Computed values

- η-AuSn4 (space group Ccce): HSE03 V/N 25.4 Å3/atom [expt.: AuSn4 (Aea2): volume = 24.84 Å³/atom (diffraction)]
- NbPt$_6$Sn (space group P4/mmm): SCAN+rVV10 ΔE$_f$ -0.57 eV per atom